At the DFT-LDA level, the (110) surface of Ti2CN (P4/mmm) (8.5 Å film) shows a WF of 3.9 eV.
At the revPBE level, an atomically thin sheet of HfTe₂ shows a WF of 4.6 eV.
At the GGA-PBE level, a (1 1 0) slab of Ag₂NiPd (Pmmm) (6.9 Å slab) shows a WF of 4.8 eV.
According to GGA-PBE, a (1 1 0) slab of Ir₂LaAs₂ (P4/nmm) (4.3 Å slab) has a WF of 3.4 eV.
At the PBE+D3(BJ) level, an atomically thin sheet of monoclinic MoTe₂ (1 monolayer) shows a WF of 4.4 eV. Experiment gives MoTe2 (1T' (monoclinic), P21/m) a work function of 4.5 eV (film, UPS).
According to r²SCAN, the (110) surface of WGeSi (I4mm) (7.0 Å film) has a WF of 4.4 eV.
At the DFT-LDA level, a (0 0 1) slab of rock-salt InP (8.3 Å slab) shows a WF of 5.1 eV. Measurements on InP (zincblende, F-43m) find a work function of 4.65 eV.
At the GGA-PBEsol level, the (001) surface of Co3Cu2 (C2/m) (3.9 Å film) shows a WF of 4.5 eV.
According to GGA-PBEsol, a (1 1 0) slab of gupeiite (Fe₃Si) (5.9 Å slab) has a WF of 4.9 eV.
According to DFT-LDA, a (0 0 1) slab of B31 MnP (11.7 Å slab) has a WF of 5.0 eV.
At the GGA-PBEsol level, a (112̄0) slab of VNbC (P3m1) (4.5 Å slab) shows a WF of 3.6 eV.
At the LDA+SOC level, an atomically thin sheet of HfSeTe (P3m1) (2L) (remark: doubtful) shows a WF of 5.0 eV.
According to GGA-PBEsol, a (101̄0) slab of GaTi₂ (P6₃/mmc) (11.6 Å slab) has a WF of 3.9 eV.
At the GGA-PBEsol level, a (001) film of Pd (about 10 Å thick, with Co for the outermost Pd) shows a WF of 4.5 eV.
At the GGA-PBE level, the (11-20) surface of MoP (P-6m2) (4.9 Å film) shows a WF of 4.7 eV.
At the GGA-PBEsol level, a Ge substitutional (GeAs) in a sheet of As (sublattice concentration 1/32) (remark: doubtful) shows a WF of 4.3 eV.
At the revPBE level, a (0 0 1) slab of cubic SnP (22.4 Å slab) shows a WF of 4.1 eV.
According to DFT-LDA, the (010) surface of Ca2ZnSn (Amm2) (8.7 Å film) has a WF of 3.3 eV.
At the GGA-PBE level, a (1 0 1) slab of AgTi₂ (I4/mmm) (11.4 Å slab) shows a WF of 3.4 eV.
At the rev-vdW-DF2 level, the (11-20) surface of InAlBi2 (R-3m) (6.4 Å film) shows a WF of 4.2 eV.
At the GGA-PBE level, a sheet of Fe2PCl (P4mm) (1 layer) (remark: doubtful) shows a WF of 4.3 eV.
At the GGA-PBE level, a (1 0 1) slab of NiCoSi₄ (P4/mmm) (9.2 Å slab) shows a WF of 5.1 eV.
At the optB88-vdW level, a (1 0 0) slab of MnP-type NiSi (Pnma) (10.3 Å slab) shows a WF of 4.8 eV. In the lab, NiSi (Pnma) shows a work function of 4.82 eV.
At the GGA-PBE level, a (0001) surface slab of Ag (thickness ~12 Å, Au replacing the outermost Ag atoms) shows a WF of 5.0 eV.
According to DFT-LDA, a (100) surface slab of TiHfGeSi₃ (thickness: approx. 9 Å, indexing: ordered cell, substitution: Pd for outermost Ge) has a WF of 4.3 eV.
At the r²SCAN level, a (0 1 0) slab of MoWTaP₃ (Amm2) (9.7 Å slab) shows a WF of 4.5 eV.
According to GGA-PBE, a (0 1 0) slab of CoSc₃C₄ (Immm) (4.3 Å slab) has a WF of 4.2 eV.
At the GGA-PBE level, the (001) surface of WMoC (P21/c) (12.2 Å film) shows a WF of 4.2 eV.
According to GGA-PBE, a (1 0 0) slab of TiHf₅C₆ (C2/m) (9.7 Å slab) has a WF of 3.0 eV.
According to LDA+U, an atomically thin sheet of H₂CuSO₅ (P1̄) (2L) (remark: doubtful) has a WF of 6.9 eV.
At the RPBE level, a (0 0 1) slab of MnLaSi₂ (Cmcm) (8.1 Å slab) shows a WF of 3.2 eV.
At the DFT-LDA level, an atomically thin sheet of graphite (C) (P6₃/mmc) (2L) (remark: doubtful) shows a WF of 4.5 eV. Experimentally, C (graphene, P63/mmc) has a work function of 4.6 eV (monolayer).